At the r2SCAN meta-GGA level, Ge (Pbam, #55) shows a volume of 23.8 A^3/atom. Experimentally, Ge (Fd-3m) has a volume of 22.64 Å³/atom (298 K, diffraction).
At the PET-OMAD-S (machine-learned potential) level, CdHg4S5 (I-4, #82) shows a compression modulus of 59 GPa.
At the r2SCAN+D3(BJ)-ATM level, Au3In (Pmmn) (-3% uniaxial strain along [001]) shows a volume of 18.2 A^3/atom. In experiments on unstrained Au3In (Pmmn), the volume is 17.98 Å³/atom (diffraction).
According to MS2, NbSeTe3W (P3m1, #156) has an average DOS within approximately ±0.2 eV of the Fermi level of 0.566 states/eV per atom.
According to r2SCAN meta-GGA, Co4MnY (F-43m, #216) has a heat of formation of -0.15 eV/atom.
According to N12-SX, STe2Zn3 (Cc, #9) has a theoretical E_gap of 2.35 eV.
At the DFT (PBEsol) level, Hf2OZr2 (P4/mmm, #123) shows a compression modulus of 141 GPa.
At the optPBE-vdW level, AlGa3P2Sb2 (P3m1, #156) shows an average DOS within approximately ±0.2 eV of the Fermi level of 0.053 states/eV per atom.
According to vdW-DF-cx, FePb2 (Fmmm) has a net magnetic moment μ of 0.00 μB/atom.
At the MACE-MPA-0 (machine-learned potential) level, Au2BiIn (Pm, #6) (at 2 GPa) (remark: doubtful: it relaxed to a cell whose proportions differ from the given one's by over 8%) shows a volume of 22.9 A^3/atom.
According to HISS+SOC, BiGaK2O4 (P2/m, #10) has a theoretical E_gap of 2.43 eV.
According to HSE06 hybrid DFT, Cl4Cs2I2Te (I4/m, #87) has a theoretical lowest direct bandgap of 2.605 eV and a harmonic average of the effective mass of holes over crystal directions of 1.852 m₀.
According to SevenNet-0 (machine-learned potential), YInSe3 (R3c) has a Hill-averaged shear modulus GH of 12.89 GPa, a VRH Young's modulus of 35.79 GPa, an elastic tensor component C11 of 76.06 GPa, an elastic tensor component C12 of 52.19 GPa, an elastic tensor component C13 of 40.16 GPa and an elastic tensor component C33 of 67.40 GPa.
According to PET-OMAD-S (machine-learned potential), AgGa2PdTi2 (P-6m2, #187) has a compression modulus of 130 GPa.
According to DFT (PBEsol), Sr4CdHgP2As2 (Pm) has a volume of 28.8 A^3/atom.
According to r2SCAN meta-GGA, Ga2LuPt2Sr (P-3m1, #164) has an out-of-plane (c-axis) ρλ product of 30.48 10⁻¹⁶ Ω m².
According to HSE06+BSE, FrI4K3 (Cmmm, #65) has a BSE refractive index at 589 nm of 1.931.
According to r2SCAN meta-GGA, CaS3 (Aea2, #41) (-2.25% equibiaxial strain in (001), other strain components zero) has a total energy per atom referenced to zero strain of 7.296 meV atom⁻¹ and a ⟨σ∥⟩ (tension positive) of -2.450 GPa.
At the HSE06 hybrid DFT level, AsCd2Ge2P3 (C2, #5) (+1% strain applied along the [100] axis) shows a theoretical E_gap of 1.33 eV.
According to r2SCAN meta-GGA, Fe7Pt2 (P-31m, #162) has a theoretical E_gap of 0.00 eV.
According to HSE06 hybrid DFT, CuInS3Sn (P21/m, #11) has a heat of formation of -0.44 eV/atom.
At the DFT (PBEsol) level, CGe2Si2 (R3m, #160) shows an average DOS within approximately ±0.2 eV of the Fermi level of 0.150 states/eV per atom, a Hill-averaged shear modulus GH of 49.08 GPa, a VRH Young's modulus of 125.7 GPa, an elastic tensor component C11 of 144.8 GPa, an elastic tensor component C12 of 46.71 GPa and an elastic tensor component C13 of 68.13 GPa.
At the HSE06 hybrid DFT level, AsGaIn3P3 (Pm, #6) ((001) biaxial strain, ε = -1.5%) shows a longest In bond length in the first coordination shell of 2.629 Å and a strain perpendicular to the (001) plane of 1.007 %.
At the r2SCAN meta-GGA level, AsBi2Cd3Sb3Sn3 (Cm, #8) shows an average DOS within approximately ±0.4 eV of the Fermi level of 0.207 states/eV per atom, a maximum zone-centre phonon frequency ω_max of the modelled cell of 213.7 cm-1 and a mixing enthalpy with respect to R3m CdSnAsSb and R3m CdSnBiSb of -2.186 meV atom⁻¹.